Calculated properties

formula & symmetry & case & functional & remark & result & measured \\
\hline
K2 O4 Te1 & No. 60 & - & DFT (r2SCAN) & - & ρ_calc 4.01 g/cc; formation energy with respect to competing phases -83 meV per atom; atomization energy per atom 3.75 eV atom⁻¹ & - \\
Ge1 O5 Y2 & No. 15 & carriers: electrons & HSE06 with spin-orbit coupling where it matters, at 300 K & - & density of states effective mass for electrons m_de with the HSE06 hybrid functional 0.47 mₑ & - \\
Cr2 Li2 O7(001) surface & No. 12 & - & r2SCAN+rVV10 & - & semilocal ionization energy 8.44 eV; CBM depth below vacuum (semi-local functional) 5.91 eV & - \\
Hf1 Mn1 O3 & No. 148 & neutral O-site vacancy (VO) & r2SCAN+U & - & vacancy-induced change in total magnetic moment 0.00 μ_B & - \\
Bi1 Hf6 Mg29 N4 & No. 156 & - & DFT (r2SCAN) & - & atomic volume 21 Å³ per atom & - \\
Hf6 N1 & No. 162 & - & DFT (r2SCAN) & - & ρ_calc 13.10 g/cc; atomization energy per atom 6.74 eV atom⁻¹; total DOS at the Fermi energy 0.658 per eV per atom & - \\
Mg7 Sc2 & No. 160 & interstitial H (Hᵢ) & DFT (r2SCAN) & - & change in total magnetization of the cell upon insertion of one H atom 0.00 μ_B & - \\
rhombohedral LaOF & - & - & DFT (r2SCAN) & - & atomic volume 16 Å³ per atom & volume = 15.96 Å³/atom (diffraction) \\
ordered Mg₀.₂₅Hg₀.₇₅S & No. 215 & - & r2SCAN+rVV10 & - & calculated VBM–CBM gap 0.8 eV & - \\
O13 Sc2 Zr5(3-2-12) surface & No. 146 & - & DFT (r2SCAN) & - & specific surface energy 1.1 J m⁻² & - \\
calcite-type GaBO₃ & No. 167 & substitutional F on the O site (FO) & the study of a defect in HSE06 (with r2SCAN's lattice and size correction) & - & HSE06 donor transition level of the dopant below the conduction-band minimum 0.31 eV; defect acceptor charge transition level (CTL) relative to E_V from the HSE06 hybrid functional 5.93 eV; HSE06 depth of the defect's deepest level from the nearer band edge 0.31 eV & - \\
Ir3 La3 O11 & No. 201 & neutral O-site vacancy (VO), at the O-rich extreme & DFT (r2SCAN) & - & E_f 2.8 eV & - \\
Ca1 Fe16 Ge7 O32 & No. 8 & - & r2SCAN+U & - & atomic volume 11 Å³ per atom & - \\
Sc₄Hf₃Zr₂C₆N₂HF & No. 160 & - & DFT (r2SCAN) & - & particle elongation (Gibbs–Wulff construction) 1; flatness of the Wulff construction 11.19; percentage area of the main crystallographic form in the equilibrium habit 83 %; weighted surface energy of the Wulff shape 0.39 J m⁻²; sphericity of the equilibrium crystal shape 0.40 & - \\
Al3 La3 Ni2 Ru1 & No. 189 & - & DFT (r2SCAN) & - & net spin moment 0.0 μ_B/atom & - \\
Ni1 Y1 Zn11(110) surface & No. 12 & NSP calculation & DFT (r2SCAN) & - & specific surface energy 1.2 J m⁻² & - \\
B6 Co20 Mn3 & No. 225 & - & DFT (r2SCAN) & - & max. atomic moment 3.48 μ_B; volume magnetization μ_0M 1.55 T; abs(P(E_F)) 36 %; energetic preference for ferromagnetism over the lowest-lying alternative ordering 26 meV per magnetic atom & B6 Co20 Mn3 (alloy, Fm-3m): saturation moment per atom = 0.6931 μB (6 K, SQUID magnetometry) \\
Ac4SbSi2O8Br & P21/m & - & hybrid DFT (HSE06) & - & calculated VBM–CBM gap 2.9 eV & - \\
Ba4 Cu5 Nd2 O14 Ta1 & No. 25 & O self-interstitial (Oᵢ) & DFT (r2SCAN) & 4f moments left out & E_b of one added O atom 2.20 eV; ΔV on adding one O atom -5.6 Å³; change in total magnetization of the cell upon insertion of one O atom 0.27 μ_B; magnitude of ΔV on incorporation of one O atom 5.6 Å³ & - \\
LaGaTe2 & P21/m & - & hybrid DFT (HSE06) & - & calculated lowest direct bandgap 1.60 eV; calculated SOC-corrected band gap 1.47 eV & - \\
F35 K16 Mg9 N1 Sr2 & No. 44 & - & r2SCAN+rVV10 & - & atomic volume 15 Å³ per atom & - \\
Al2 Nb1 Zn1(212) surface & No. 123 & - & DFT (r2SCAN) & - & specific surface energy 1.6 J m⁻² & - \\
K3 O1 Sb1 & No. 8 & interstitial H (Hᵢ) & r2SCAN+rVV10, against HSE06's band edges & - & donor transition level below the conduction band minimum 1.00 eV; E_A − E_V 0.66 eV; deepest defect level measured from the nearest band edge 0.66 eV; H⁺ interstitial formation energy at the valence band edge 0.37 eV & - \\
CsSc3O5 & Pnma & - & DFT (r2SCAN) & - & net spin moment 0.0 μ_B/atom & - \\